At the EAM (force field) level, Ti3Co2Cu (P4/mmm) shows a volume of 14 Å³ per atom. According to DFT (PBEsol), TlMnF3 (Pm-3m) (-2% uniaxial strain along [001]) has a volume of 15 Å³ per atom. At the rVV10 level, C28H32CdO9 (No. 5) (remark: doubtful: the cell isn't fully relaxed) shows a volume of 9 Å³ per atom. Experimentally, it has a volume of 9.73 Å³/atom (295 K, diffraction). At the rMS-RPBEl level, Ga2SnGeP4 (No. 42) shows a volume of 22 Å³ per atom. At the DFT (PBEsol) level, Sn2Zn3Se3Te2 (R-3m) shows a volume of 23 Å³ per atom. At the MACE-MPA-0 (machine-learned potential) level, Be3Cd3SSe5 (No. 8) shows a volume of 23 Å³ per atom. At the PET-OMat-S (machine-learned potential) level, CaPdAl4 (Cmcm) shows a volume of 19 Å³ per atom. According to PET-OMat-S (machine-learned potential), NiPdCoFe3 (No. 156) has a volume of 12 Å³ per atom. According to r2SCAN meta-GGA, BiTiSrNaO6 (No. 216) has a volume of 13 Å³ per atom. According to r²SCAN-L, CsPbGeO3F (P-6m2) has a volume of 21 Å³ per atom. According to MACE-MPA-0 (machine-learned potential), Fe2Pt3Cu2 (C2/m) has a volume of 14 Å³ per atom. At the r2SCAN meta-GGA level, CoPb2TeO6 (No. 148) (+3.6% [0001] uniaxial strain) shows a volume of 13 Å³ per atom. Measurements on unstrained CoPb2TeO6 (Fm-3m) find a volume of 12.82 Å³/atom (diffraction).